Simulation summary

We ran r2SCAN on rhombohedral InAl<sub>4</sub>N<sub>5</sub> [R-3m] (-1.6% biaxial strain in the (0001) plane) and found that its lattice constant a is 2.894 Å, its c is 36.55 Å, its D<sub>calc</sub> is 5.500 g/cc, its average nearest-neighbor distance is 2.044 Å, its shortest In–X distance (X in the first shell) is 2.240 Å and its longest In–X distance (X = first-shell neighbor) is 2.240 Å. We ran rMS-RPBEl on tetragonal LaScPt<sub>2</sub>Zn [I-4m2] and found that its D(E) averaged from about 0.2 eV below to about 0.2 eV above E<sub>F</sub> is 0.687 states/eV per atom. When InSc2Hf [P4/mmm] is calculated with rVV10, the atomic volume is 22.9 A^3/atom. We ran r2SCAN on MgCd3S4 [P-43m] (-2.4% biaxial strain in the (001) plane) and found that its calculated minimum vertical band gap is 2.091 eV. When β-Mg<sub>2</sub>Si (+1% uniaxial strain along [111]) is calculated with HSE06, the lattice constant a is 6.343 Å, the D<sub>calc</sub> is 1.996 g/cc, the average nearest-neighbor distance is 2.741 Å, the shortest Si–X distance (X in the first shell) is 2.741 Å, the longest Si–X distance (X = first-shell neighbor) is 2.765 Å and the average Poisson strain is -0.169 %. In experiments on unstrained Mg2Si (Fm-3m), the density is 1.95 g/cm³. In experiments on unstrained Mg2Si (cubic, Fm-3m), a = 6.338 Å. We ran r2SCAN+D3(BJ) on rhombohedral Te<sub>5</sub>Se<sub>3</sub>O<sub>18</sub> [R3] and found that its D<sub>calc</sub> is 5.503 g/cc, its average nearest-neighbor distance is 1.839 Å, its lattice constant a is 9.198 Å, its c is 14.37 Å, its mean Te–neighbor distance (4 nearest neighbors) is 1.967 Å and its mean Se–neighbor distance (4 nearest neighbors) is 1.859 Å. When trigonal SrMn<sub>2</sub>Bi<sub>2</sub> [P-3m1] is calculated with HSE06 (remark: not the ground state), the B<sub>0</sub> is 38 GPa. When V2W [I4/mmm] is calculated with PBEsol+DMFT, the largest paramagnetic-state d-shell local moment at long times is 0.223 μ_B, the largest equal-time local magnetic moment of any d shell is 1.849 μ_B and the QP mass enhancement is 1.212. When hexagonal ZrAuZn<sub>4</sub> [P6/mmm] is calculated with SevenNet-0 (machine-learned potential), the G<sub>H</sub> is 25.78 GPa, the Young's modulus (Voigt–Reuss–Hill average) is 71.90 GPa, the elastic stiffness constant C<sub>11</sub> is 171.8 GPa, the elastic stiffness constant C<sub>12</sub> is 104.0 GPa, the elastic stiffness constant C<sub>13</sub> is 77.75 GPa and the elastic stiffness constant C<sub>33</sub> is 164.3 GPa. When rhombohedral LaIrH<sub>6</sub> [R-3m] (+2.4% biaxial strain in the (11-20) plane, other dimensions held) is calculated with vdW-DF3-opt1, the strain energy per atom is 5.502 meV per atom and the mean biaxial stress (tension positive) is 3.893 GPa. We ran r2SCAN+D3(BJ) on wolframite-type MgMoO<sub>4</sub> [P2/c] (at 4 GPa) and found that its total (electronic + ionic) dielectric constant is 13.8. In the lab, MgMoO4 (C2/m) at ambient pressure shows a static permittivity of 7.07 (ceramic, microwave frequency). We ran MS1 on A15 V3Sn [Pm-3n] (+0.5% biaxial strain in the (001) plane) and found that its atomic volume is 15.2 A^3/atom. As measured, unstrained V3Sn (Pm-3n) has a volume of 14.99 Å³/atom (diffraction). We ran LDA on cubic TaNb [Fd-3m] and found that its elastic stiffness constant C<sub>44</sub> is 49.23 GPa, its ν<sub>VRH</sub> is 0.373, its polycrystalline longitudinal elastic wave velocity v<sub>l</sub> is 4.662 km s⁻¹, its polycrystalline shear wave velocity is 2.097 km s⁻¹ and its Θ<sub>D</sub> (elastic) is 271.9 K. Experiment gives Nb0.5Ta0.5 (alloy, Im-3m) a Debye temperature of 261 K. When Ga2SiTe [I-42d] is calculated with r2SCAN (remark: doubtful), the average high-frequency dielectric constant is 12.29 and the static refractive index n(0) averaged over directions is 3.506. We ran PBEsol on tetragonal Ti<sub>2</sub>Si<sub>2</sub>TeSe [P4mm] (on the lattice of Zr2Si2TeSe) (remark: doubtful: a control may not isolate what it is meant to, or may not be quite as described) and found that its bulk resistivity × MFP, c direction is 616.7 10⁻¹⁶ Ω m². We ran LDA on tetragonal Mg<sub>2</sub>CuGaSe<sub>4</sub> [I-42m] (on the lattice of Mg2CuGaS4) and found that its calculated minimum vertical band gap is 1.705 eV. When triclinic ScO<sub>2</sub> [P-1] (+3% uniaxial strain along [001], other dimensions held) is calculated with HSE06, the calculated band-gap energy is 0.00 eV. When rhombohedral Li<sub>7</sub>TaO<sub>6</sub> [R3] (-1.2% uniaxial strain along [0001]) is calculated with QSGW, the calculated band-gap energy is 8.16 eV. We ran r2SCAN on orthorhombic Y<sub>2</sub>PtCu [Amm2] and found that its D(E) averaged from about 0.2 eV below to about 0.2 eV above E<sub>F</sub> is 0.593 states/eV per atom and its mean carrier speed at the Fermi energy is 4.350 10⁵ m/s. When L12 Fe<sub>3</sub>Pt is calculated with LDA, the magnetic moment per atom is 0.00 μ_B/atom. Experimentally, it has a saturation moment per atom of 2.24 μB (Cu3Au type, 0 K, ordered state). We ran PET-OMat-S (machine-learned potential) on tetragonal Ca<sub>4</sub>AlAs [P4/mmm] and found that its G<sub>H</sub> is 16.31 GPa, its Young's modulus (Voigt–Reuss–Hill average) is 41.24 GPa, its elastic stiffness constant C<sub>11</sub> is 46.71 GPa, its elastic stiffness constant C<sub>12</sub> is 27.84 GPa, its elastic stiffness constant C<sub>13</sub> is 12.49 GPa and its elastic stiffness constant C<sub>33</sub> is 62.90 GPa. We ran PBEsol on rhombohedral BeCdSSe [R3m] and found that its harmonic average of the effective mass of holes over crystal directions is 0.332 mₑ, its G<sub>H</sub> is 25.83 GPa, its Young's modulus (Voigt–Reuss–Hill average) is 68.18 GPa, its elastic stiffness constant C<sub>11</sub> is 87.54 GPa and its elastic stiffness constant C<sub>12</sub> is 40.59 GPa. We ran LDA on tetragonal MgCuZn<sub>2</sub> [I-4m2] (on the lattice of MgAgZn2) and found that its D(E) averaged from about 0.2 eV below to about 0.2 eV above E<sub>F</sub> is 0.262 states/eV per atom and its mean carrier speed at the Fermi energy is 10.48 10⁵ m/s. When CdZn3S2Se2 [R3m] is calculated with AM05+U, the average electron effective mass is 0.13 mₑ.